According to r2SCAN meta-GGA, the barium scandium phosphide Ba3Sc2P4 in Pnna, No. 52 has a formation energy of -1.40 eV/atom.
At the HSE06 hybrid DFT level, Mg2AsN3 in Cmc2_1, No. 36 shows a magnetic moment of 0.00 μB/atom.
At the r2SCAN meta-GGA level, MoZn2SiN4 in Pm, No. 6 shows a volume of 10.5 Å³/atom.
At the r2SCAN meta-GGA level, AlLiKRbF6 in Pnma, No. 62 shows a magnetic moment of 0.00 μB/atom.
At the DFT (PBEsol) level, fergusonite NbLaO4 shows a volume of 13.6 Å³/atom. Experiment gives it a volume of 13.95 Å³/atom (diffraction).
According to r2SCAN meta-GGA, the lanthanum gallium oxide La3GaO6 in Cmc2_1, No. 36 (NSP calculation) has a density of 6.12 g/cm³ and a cohesive energy of 6.51 eV/atom.
According to r2SCAN meta-GGA, the platinum telluride PtTe in R-3m, No. 166 has a volume of 23.6 Å³/atom. Experiment gives it a volume of 22.65 Å³/atom (diffraction).
According to r2SCAN meta-GGA, the niobium silicide NbSi in Cmcm, No. 63 (NSP calculation) has a density of 6.55 g/cm³, a cohesive energy of 6.16 eV/atom and a states at Fermi level of 0.512 per eV per atom.
According to the RPA on a second structure type (on r²SCAN's orbitals), the sodium silver selenide NaAgSe in P4/nmm, No. 129 (type: half-Heusler) has a relative energy of the half-Heusler form by the RPA of 61 meV per atom and an absolute RPA energy difference from the half-Heusler form of 61 meV per atom.
At the r2SCAN meta-GGA level, the scandium germanide Sc6Ge in C2/m, No. 12 shows a largest atomic moment of 0.39 μB, a magnetisation of 0.00 T, a size of the spin polarisation at Fermi level of 0.00 % and a lead of parallel spins over the best other order of -21 meV per magnetic atom.
According to LAK, Na3P in Pmmn has a volume of 20.4 Å³/atom. When Na3P (P63/mmc) is measured, the volume is 23.32 Å³/atom (165 K, diffraction).
According to DFT (PBEsol), intermetallic TaFe2 in P6_3/mmc, No. 194 has a volume of 12.3 Å³/atom.
According to DFT (PBEsol), the lanthanum iron rhodium boride La2FeRh4B4 in Fmmm, No. 69 has a density of 8.88 g/cm³, an energy above competing phases of 24 meV/atom and a states at Fermi level of 0.16 per eV per atom.
According to r2SCAN meta-GGA, intermetallic CoSn in R-3m, No. 166 (remark: the magnetic order is undecided) has a magnetic moment of 0.80 μB/atom.
At the r2SCAN meta-GGA level, Sc4Mn2CH in Fd-3m, No. 227 shows a magnetic moment of 0.82 μB/atom.
According to r²SCAN+rVV10, intermetallic KCaBi in P4/nmm, No. 129 has a volume of 40.0 Å³/atom.
At the vdW-DF-cx level, ordered GeTe0.75S0.25 in R3m, No. 160 shows a density of 5.71 g/cm³ and an energy above competing phases of 41 meV/atom.
According to r²SCAN+rVV10, Sn3Bi2Te2S4 in R-3m, No. 166 has a shear modulus of 23 GPa and a Young's modulus of 57 GPa.
At the r²SCAN+DMFT at 600 K with a fixed double counting level, the vanadium manganese carbide V4Mn2C5 in C2/m, No. 12 (double counting: fixed, bands: r2scan, kelvin: 600) shows a magnetic ions' share of the states at the poorer edge of the gap by DMFT, taken as 0 if there is no gap or a wide band sets it of 0.00 %.
At the r²SCAN+U+V (U and V by linear response) level, the silver iron bromide AgFeBr4 in P-42c, No. 112 (element: Fe) shows a largest moment of an atom by r2SCAN+U+V of 3.98 μB.
At the r2SCAN meta-GGA level, the barium chromium oxide BaCrO3 in P4/mbm, No. 127 shows a largest atomic moment of 1.62 μB and a magnetisation of 0.00 T.
At the r2SCAN meta-GGA level, the copper scandium oxide CuSc3O5 in P6_3/mmc, No. 194 shows a volume of 12.6 Å³/atom.
According to r2SCAN meta-GGA, LiSrP in Pnma has a shear modulus of 30 GPa and a Young's modulus of 73 GPa.
According to r2SCAN meta-GGA, the barium aluminum rhodium oxide BaAlRhO4 in Pmmn, No. 59 has a magnetic moment of 0.00 μB/atom.